Calculated properties

Formula; Space group; Case; Method; Remark; Result; measured
In2Ga2AlP5; R3m; silicon dopant on a phosphorus site (next to 1 Ga and 3 In), 5% Si doping; PBE; doubtful: the moment doesn't fit the electron count, so bands are partly filled on this k-mesh; "total spin moment per cell 0.556 μB; largest local spin magnetic moment μ_spin 0.080 μB"; -
Bi2Sb2S3Se3; Cm; chlorine dopant on a selenium site (site 1 of 3), 1-in-9 replacement; PBE+D3(BJ); -; substitution energy E_sub -0.2 eV; -
Fe2Ni3Zn; P4/mmm; -; PBEsol; -; "lattice parameter a 2.519 angstrom; c 20.81 angstrom"; -
Al3InBP5; Cm; -; r2SCAN; -; volume 19 Å³ per atom; -
C49-TiSi2 (001); -; film thickness 3.6 Å; PBEsol; doubtful: it includes the strain energy of another functional's geometry; specific surface energy 1.9 J/m²; -
CdBe4S3Se2 (11-20); R3m; film thickness 7.2 Å; r2SCAN; -; ionisation energy 6.3 eV; -
Ni2B; I4/mcm; C substituting for B, 1 in 8; r2SCAN; -; mean density of states in a window of roughly ±0.4 eV centred on EF 0.615 states/eV per atom; -
Ge3Si3C2 (11-20); P3m1; film thickness 5.0 Å; PBE; -; mean density of states in a window of roughly ±0.2 eV centred on EF 0.411 states/eV per atom; -
face-centered tetragonal In (100); -; film thickness 15.4 Å; PET-OMat-S (machine-learned potential); doubtful; specific surface energy 0.4 J/m²; In (I4/mmm): mean surface energy 0.6 J/m²
Sn3Si4Ge; R3; -; optB86b-vdW; doubtful: it includes the strain energy of another functional's geometry; alloy formation enthalpy from the R3 parent compounds Sn3Ge5 and Sn3Si5 11.06 meV per atom; -
MgAl2S4; Fd-3m; neutral Mg vacancy, 28-atom cell, from the pure elements; PBEsol; doubtful; defect formation enthalpy ΔHf 5.2 eV; -
NbVO4; I41md; -; MACE-MPA-0 (machine-learned potential); -; "elastic stiffness constant C44 72.80 GPa; Poisson's ratio νH in the Hill approximation 0.325; polycrystalline longitudinal sound velocity 7.793 km s⁻¹; transverse elastic wave velocity in the polycrystal 3.968 km s⁻¹; elastic Debye temperature θD 584.0 K"; -
CuPt-ordered InGaSb2; -; mercury dopant on an indium site, 1-in-7 replacement; PET-MAD-S 1.6 (machine-learned potential); -; substitution energy E_sub 0.8 eV; -
InAs; P3m1; Mn substituting for In, 1 in 18; r2SCAN+rVV10; -; "total spin moment per cell 4 μB; largest local spin magnetic moment μ_spin 3.851 μB"; -
Mg2Cd2TeSe3; C2; -; PBEsol; -; average electron effective mass 0.13 m_e; -
WMoTe4; P-3m1; neutral W interstitial, 36-atom cell, from the pure elements; vdW-DF-C09; doubtful: it includes the strain energy of another functional's geometry; defect formation enthalpy ΔHf 3.0 eV; -
In2GaAl3N6; Cm; mercury dopant on an aluminum site (site 3 of 3), 11.1% Hg doping; PBEsol; -; "lattice parameter a 12.08 angstrom; b 3.276 angstrom; c 7.837 angstrom; ⟨d⟩ from the doped site to its 4 NNs 2.250 angstrom; ΔV_atom/V_atom 2.593 %"; -
LaGa2; -; (11-20) thin film, thickness ~8 Å, Cu replacing the outermost Ga atoms; PBEsol; -; "average nearest-neighbor distance ⟨dNN⟩ 2.625 angstrom; separation of the outermost nuclei along the surface normal 6.109 angstrom; distance from a substituted site to the nearest host atom in the film 2.380 angstrom"; -
NaH4N3C3O4; P-1; -; RPBE+D3; doubtful: it includes the strain energy of another functional's geometry; formation energy per atom -0.8 eV atom⁻¹; -
Ti2CdPb; I4/mmm; neutral titanium antisite on the cadmium site, supercell size: 32 atoms; PBE; -; mean density of states in a window of roughly ±0.4 eV centred on EF 1.028 states/eV per atom; -
Al4Hf3C6; R-3m; neutral missing hafnium atom (site 2 of 2), supercell size: 52 atoms; PBEsol; -; "mean outward NN displacement Δr around the defect 0.090 angstrom; maximum atomic displacement in the host lattice 0.090 angstrom"; -
MgSe; -; (11-20) thin film, thickness ~8 Å, Te replacing the outermost Se atoms; r2SCAN+rVV10; -; ionisation energy 6.3 eV; -
1T-Nb2CS2; -; atomically thin sheet, number of layers: 3; r2SCAN; -; mean density of states in a window of roughly ±0.2 eV centred on EF 0.278 states/eV per atom; -
SnSSe; P-3m1; atomically thin sheet, 1-layer; GLLB-SC; -; theoretical E_gap 1.7 eV; SnSSe (alloy, P-3m1): band gap 1.59 eV (nanostructure, diffuse reflectance)